## Cs5SeI3 in No. 193
r2SCAN+rVV10 results
formation energy from the elements: -1.55 eV atom⁻¹

## PtTe2I in No. 10
r2SCAN+rVV10 results
cell volume per atom: 30.1 Å³/atom

## CoAgF3 in No. 167, start: HSE06
spin-polarised G0W0@HSE06 results
energy of the lowest unoccupied d state relative to the CBM (G0W0 on HSE06): 3.01 eV

## Au2Cu3Na5O10 in No. 12
r2SCAN+rVV10 results
shear elastic modulus: 35 GPa
modulus of elasticity: 91 GPa

## Li2CrO3 in P2/c
r2SCAN+U results
crystal density: 3.27 g/cc

## ZrBr in No. 12
PBE results
formation energy from the elements: -0.86 eV atom⁻¹

## CuCrO5As in No. 15
r2SCAN+rVV10 results
cell volume per atom: 11.5 Å³/atom

## Mn4Ni3Mg5O7 in No. 123
r2SCAN results
remark: the magnetic order is undecided
net magnetization: 1.03 μ_B/atom

## V3Li2O7 in No. 12
r2SCAN+U results
calculated band gap: 1.10 eV

## Ti4SnB4S in R3m
r2SCAN results
crystal density: 5.36 g/cc
cohesive energy (E_coh): 5.98 eV atom⁻¹
D(E_F): 0.38 per eV per atom

## AlSrSbTe4 in No. 40
r2SCAN results
net magnetization: 0.00 μ_B/atom

## Ta2NiTe3 in P21/m
r2SCAN+rVV10 results
formation energy from the elements: -0.24 eV atom⁻¹

## SnZnLi5Sb in No. 187
r2SCAN+rVV10 results
crystal density: 3.67 g/cc
formation energy ΔE_cp relative to the most competing phases: 13 meV atom⁻¹
cohesive energy (E_coh): 2.54 eV atom⁻¹
D(E_F): 0.05 per eV per atom

## vacancy-ordered double perovskite Cs2TeBr6 in Fm-3m
HSEsol results
calculated direct gap E_g^dir: 2.86 eV
crystal density: 4.48 g/cc

## SnMgBaS4 in No. 82
PBE results
formation energy ΔE_cp relative to the most competing phases: 11 meV atom⁻¹

## SnRh2Zr2 in No. 127
r2SCAN results
K_0: 158 GPa

## hexagonal Li2O2 in No. 194
HSE06 results
calculated band gap: 4.45 eV
experimental value: optical gap = 3.0 eV (powder, 295 K, UV/Vis diffuse reflectance)

## IrOsLuB2 in No. 43
r2SCAN results
K_0: 210 GPa

## AgNa3S2 in No. 167
r2SCAN results
cell volume per atom: 23.1 Å³/atom
experimental value: AgNa3S2 (Ibam): volume = 23.06 Å³/atom (diffraction)

## ZnCN2 in No. 119
r2SCAN+D4 results
formation energy from the elements: -0.17 eV atom⁻¹

## Rh4GdB4 in No. 137
r2SCAN results
net magnetization: 0.80 μ_B/atom

## PdNa2C2 in No. 71
r2SCAN results
cell volume per atom: 18.6 Å³/atom

## HfTa3VC5 in Cm, no spin
r2SCAN results
cell volume per atom: 11.0 Å³/atom

## CdI2-type SiS2
HSE06 results
calculated band gap: 2.18 eV